DFT results

Within r²SCAN+rVV10, NaBePO4 (R3c, rhombohedral) is found to have a volume of 14.4 Å³/atom. When NaBePO4 (P21/c) is measured, the volume is 10.74 Å³/atom (diffraction).
Li2MgF4 (Cmmm, orthorhombic) was studied in r²SCAN+U, where its energy of formation equals -3.39 eV/atom.
Within r²SCAN, Li2RuSi (P4_2/mmc, tetragonal) is found to have an energy of formation of -0.34 eV/atom.
Within r²SCAN+rVV10, InGaCl4 (Pnna) is found to have a volume of 28.4 Å³/atom.
NaSrSb (P-62m, hexagonal) was studied in r²SCAN with spin-orbit coupling, where its spin splitting at the valence edge in r2SCAN equals 0.000 meV, its Rashba coefficient of the valence edge in r2SCAN equals 0.00 eV Å, its spin splitting at the conduction edge in r2SCAN equals 0.000 meV, its Rashba coefficient of the conduction edge in r2SCAN equals 0.00 eV Å and its valley splitting of the valence edge in r2SCAN equals 0.000 meV.
Within PBEsol, Na2Ag2Sn (R-3m, rhombohedral) is found to have a density of 6.02 g/cm³ and a states at Fermi level of 0.25 per eV per atom.
Ga2Te11(NH2)2 (P1, triclinic) was studied in HSE06+D3, where its theoretical least direct gap equals 1.44 eV, its density equals 5.75 g/cm³ and its energy above competing phases equals 32 meV/atom.
Sc2Ru6C (Fm-3m, cubic) was studied in LDA, where its theoretical band gap equals 0.00 eV.